Simulation summary

| crystal | space group | theory | bulk modulus [GPa] | experimental value |
|---|---|---|---|---|
| D019 InTi3 | P6_3/mmc | PBEsol | 118 | - |
| N3Sc4 | R-3m | r2SCAN | 143 | - |
| Mo2O11V2 | R-3m | r2SCAN+rVV10 | 67 | - |
| InPSe3Zn3 | R3m | r2SCAN+rVV10 | 67 | - |
| Cd2InSn | P4/mmm | r2SCAN | 50 | - |
| AlN2Y3 | P6_3/mmc | r2SCAN | 109 | - |
| MoSi3Tc4 | Cmcm | r2SCAN | 273 | - |
| KNdO6Ti2 | Fm-3m | r2SCAN+rVV10 | 204 | - |
| H4N3Sr2Y3 | I4/mmm | r2SCAN | 89 | - |
| A15 Nb3Sb | - | PBEsol | 187 | - |
| Ga2InO6Sn | Pnnm | r2SCAN | 184 | - |
| Ge3Ir4Sb6Te3 | R-3 | r2SCAN | 103 | - |
| PdSSe | Cc | r2SCAN+rVV10 | 63 | - |
| Be6Cu | R-3 | r2SCAN | 135 | - |
| Ca4N5Sc3 | P-3m1 | r2SCAN | 71 | - |
| AlBeCu6 | Fm-3m | r2SCAN | 153 | - |
| InGeS | R-3m | r2SCAN+rVV10 | 39 | - |
| CsVN2 | Cmce | r2SCAN | 29 | - |
| Rb3ScSe6Y2 | C2/m | r2SCAN | 40 | - |
| anti-Ruddlesden-Popper I2Na4O | - | r2SCAN+rVV10 | 26 | bulk modulus 52 GPa (tetragonal) |
| silicon phosphide | I4/m | r2SCAN | 40 | - |
| Ba2GePbPt2 | P2_1 | r2SCAN | 59 | - |
| magnesium bismuthide | P4_2/nmc | r2SCAN | 35 | Mg3Bi2 (trigonal CaAl2Si2-type, P-3m1): bulk modulus 37 GPa (300 K, equation of state fit to powder XRD) |
| Al2O8Si2Sn | C2/c | r2SCAN | 74 | - |